Cu₂V₃Cl₈ in R3̄m was studied in constrained RPA (on PBEsol's bands without spin), where its repulsion U in the frontier d bands by constrained RPA equals 3.1 eV, its Hund's coupling J in the frontier d bands by constrained RPA equals 0.38 eV, its ratio U/W of the frontier d bands by constrained RPA equals 2.55 and its ratio of the cost of moving an electron between two ions to its orbitals' spread by hopping equals 3.40.
CsMoCl4 in Cmcm was studied in r²SCAN+rVV10, where its largest atomic moment equals 1.96 μB, its magnetisation equals 0.00 T and its lead of parallel spins over the best other order equals -88 meV per magnetic atom.
Cs₄BaU₃O₁₂ in R3̄m was studied in r2SCAN meta-GGA, where its magnetic moment equals 0.00 μB per atom.
Within DFT (r²SCAN), CaCoTc₂O₆ in R3 (start: r²SCAN) is found to have a band gap of the r2SCAN run from which G0W0 starts of 1.30 eV.
CsTi₂F₆ in C2/c was studied in r²SCAN+U, where its volume equals 16.8 Å³ per atom.
Within r²SCAN+D4, WO₂(TeO₃) in C2 is found to have a magnetic moment of 0.00 μB per atom.
Within HSE06 hybrid DFT, Sr2ScPaO6 in P21/c is found to have a computed least direct gap of 5.51 eV.
Cr3F7 in C2/m was studied in r²SCAN+U, where its lead of parallel spins over the best other order equals -57.8 meV per magnetic atom.
Within r²SCAN+rVV10, LiSiBO4 in I-4 is found to have a volume of 9.3 Å³ per atom. In experiments on it, the volume is 9.29 Å³/atom (diffraction).
Within r²SCAN+rVV10, TlInI₂ in R3̄m is found to have a magnetic moment of 0.00 μB per atom.
Within r2SCAN meta-GGA, RaCaSn in Pnma is found to have a formation energy of -0.74 eV per atom.
Within HSE06 hybrid DFT, Mg(BF₄)I in P4₂/mbc is found to have a computed band gap of 5.42 eV.